Compound  Symmetry  Case  observed  Method  Calculated band gap [eV]
Ag$_{2}$H$_{6}$N$_{2}$IBr  Pm  -  -  r²SCAN  2.59
Ga$_{2}$In$_{5}$P$_{7}$  I$\bar{4}$m2  on the lattice of In5Ga2As7  -  HSE  0.87
SnKSb  P3m1  on the lattice of RbSnSb  unstrained SnKSb (P63mc): optical gap 0.54 eV (from a Tauc plot for an indirect gap, at an unstated temperature, by diffuse reflectance)  M06-SX  0.59
rutile germanium dioxide  -  +4.5% shear strain between [001] and [110]  unstrained GeO2 (rutile, P42/mnm): band gap 4.68 eV (10 K, optical absorption)  r²SCAN  2.50
GaInZnS$_{4}$  I$\bar{4}$  -  -  r²SCAN  2.40
ordered Sn$_{0.125}$Si$_{0.875}$  R3m  -  -  PBE0  1.11
Mo$_{3}$V  P4/mmm  -  -  WC  0.00
SrCoO6Cl  P312  -  -  HSE  3.90